Ni$_{4}$CoFe [P3m1, No. 156] was studied in r²SCAN+rVV10 (remark: doubtful: it includes the strain energy of another functional's geometry), where its formation energy equals 0.01 eV per atom. Within r2SCAN, alpha-Co$_{2}$Si is found to have a cell length a of 4.854 Å, a b-axis lattice constant of 3.704 Å and a lattice parameter c of 6.966 Å. Experimentally, Co2Si (Pnma) has a = 4.906, b = 3.729, c = 7.09 Å (powder, Guinier X-ray diffraction, on the paper's own axes). Within r2SCAN, Mg incorporated on the Ag sublattice (MgAg) (6-fold site) in Ag$_{5}$La [P6/mmm, No. 191] (site fraction 1/30) is found to have a N(E) within ~0.4 eV of E$_{F}$ of 0.598 states/eV per atom. A neutral Cu interstitial (Cu$_{i}$) in Ge$_{8}$SSe$_{7}$ [Cm, No. 8] (pure-element reservoirs, 32-atom supercell) was studied in PET-OMAD-S (machine-learned potential) (remark: doubtful: it includes the strain energy of another functional's geometry), where its ΔE$_{f}$ equals 0.75 eV. Within PBEsol, the neutral Sc vacancy (VSc) (next to 2 C and 1 N) in Sc$_{8}$C$_{3}$N [R$\bar{3}$m, No. 166] (pure-element reservoirs, 24-atom supercell) is found to have a ΔE$_{f}$ of 3.96 eV. Within HISS, the (100) surface of CrCu8 [I4/mmm] (7.6 Å film) (remark: doubtful: it includes the strain energy of another functional's geometry) is found to have a surface energy of 1.57 J/m2. the AlAuNiHf(10$\bar{1}$0) surface [P$\bar{3}$m1, No. 164] (thickness t = 11.0 Å) was studied in r²SCAN+rVV10, where its N(E) within ~0.2 eV of E$_{F}$ equals 0.579 states/eV per atom. Zn incorporated on the Mg sublattice (ZnMg) in Ga$_{4}$MgO$_{7}$ [C2/c, No. 15] (site fraction 1/4) was studied in HSE06, where its computed width of the largest electronic gap close to E$_{F}$ equals 4.438 eV and its computed energy gap between occupied and unoccupied states equals 4.438 eV. Within HSE06, Mg incorporated on the Sn sublattice (MgSn) (next to 10 Nb and 2 Ta) in Sn$_{3}$Nb$_{10}$Ta$_{2}$As [Pmmm, No. 47] (site fraction 1/6) is found to have a N(E) within ~0.4 eV of E$_{F}$ of 0.785 states/eV per atom. Within r2SCAN, the In$_{3}$NiPt$_{2}$La$_{3}$(10$\bar{1}$0) surface [P$\bar{6}$2m, No. 189] (thickness t = 6.6 Å) is found to have a work function Φ of 2.58 eV. Within PBEsol+DMFT, the AlRh$_{2}$Mn(110) surface [Fm$\bar{3}$m, No. 225] (thickness t = 4.2 Å) is found to have a long-time d-shell moment in the paramagnet (maximum over sites) of 4.051 μB and a largest equal-time local magnetic moment of any d shell of 4.141 μB. Sr incorporated on the Nb sublattice (SrNb) in α-Pd$_{3}$Nb (site fraction 1/9) was studied in vdW-DF, where its N(E) within ~0.4 eV of E$_{F}$ equals 0.508 states/eV per atom. Within MACE-MPA-0 (machine-learned potential), Ga$_{2}$SrTe$_{4}$ [Cccm, No. 66] is found to have a bulk modulus of 25 GPa. Cu substituting for W (4-fold site) in La2W3O12 [C2/c] (1 in 6) was studied in r2SCAN, where its substitutional energy equals 12.25 eV. Within r2SCAN, GaAlSiO$_{5}$ [Cmc2$_{1}$, No. 36] is found to have an average distance between Ga and its 6 nearest neighbours of 2.012 Å. NiSr$_{2}$O$_{3}$Cl [P4/nmm, No. 129] was studied in r²SCAN+rVV10, where its N(E) within ~0.4 eV of E$_{F}$ equals 0.261 states/eV per atom, its spin polarisation in the vicinity of the Fermi level equals 53.36 % and its maximum atom-resolved spin moment equals 0.934 μB. Within rVV10, the AlAu(100) surface [Pnma, No. 62] (thickness t = 15.5 Å) is found to have a surface energy of 1.19 J/m2. Within HSEsol, a slab model of the (010) surface of NiCuMg$_{2}$Ge$_{2}$ (approximately 12 Å in thickness, {001}-oriented with respect to the parent tetragonal axes) is found to have a N(E) within ~0.2 eV of E$_{F}$ of 0.422 states/eV per atom. Within PBEsol+SOC, CoAs$_{2}$O$_{6}$ [P$\bar{3}$1m, No. 162] (remark: not the ground state) is found to have a magnetic moment of 0.33 μB/atom. In incorporated on the Sn sublattice (InSn) (6-fold site) in Sn$_{2}$Ca [R$\bar{3}$m, No. 166] (25% In substitution) was studied in HSE03, where its N(E) within ~0.4 eV of E$_{F}$ equals 0.327 states/eV per atom. Within PBEsol, the neutral C vacancy (VC) (site 2 of 5) in WNb$_{2}$Zr$_{2}$C$_{5}$ [Cm, No. 8] (pure-element reservoirs, 30-atom supercell) is found to have a ΔE$_{f}$ of 0.20 eV. The neutral I vacancy (VI) in YHBrI [R3m, No. 160] (28-atom supercell) was studied in r²SCAN+D3(BJ), where its cell spin magnetic moment equals 0.999 μB and its maximum atom-resolved spin moment equals 0.142 μB. Within RPA@r²SCAN, MgCd2Hf3N6 [P31m] is found to have a formation energy of -1.07 eV per atom. Within HSE06, a neutral O vacancy (next to 2 Zr) in Ba3Zr2TaO9 [P-3m1] (30-atom cell) is found to have a N(E) within ~0.4 eV of E$_{F}$ of 0.213 states/eV per atom. GaAl$_{3}$Mg$_{2}$S$_{4}$Se$_{4}$ [P1, No. 1] was studied in HSE06 (remark: doubtful), where its hole conductivity effective mass (directional harmonic mean) equals 1.282 m_0. Within rVV10, Pt$_{2}$SnS$_{2}$Se$_{4}$ [C2/m, No. 12] is found to have a bulk modulus of 45 GPa. Within HSE06, the Pb$_{2}$O$_{3}$(11$\bar{2}$0) surface [R$\bar{3}$, No. 148] (thickness t = 11.5 Å) is found to have a computed electronic band gap of 2.07 eV. Within r2SCAN, Sc substituting for Sn in ilmenite-type ZnSnO3 [R-3] (25% Sc) is found to have a cell spin magnetic moment of 1 μB and a maximum atom-resolved spin moment of 0.113 μB. Within DD-RSH-CAM, AlHgCsF$_{6}$ [P312, No. 149] is found to have a computed width of the largest electronic gap close to E$_{F}$ of 9.617 eV and a computed energy gap between occupied and unoccupied states of 9.617 eV. Within HSEsol, Al incorporated on the Ga sublattice (AlGa) (site 1 of 3) in SnGa$_{4}$Pd$_{3}$Ba$_{2}$ [C222, No. 21] (site fraction 1/12) is found to have a N(E) within ~0.4 eV of E$_{F}$ of 0.450 states/eV per atom. B2 AlIr [Pm$\bar{3}$m, No. 221] was studied in BEEF-vdW, where its N(E) within ~0.4 eV of E$_{F}$ equals 0.380 states/eV per atom. Within PBEsol, the CsCl-type TcV(110) surface (thickness t = 4.2 Å) is found to have a computed electronic band gap of 0.00 eV.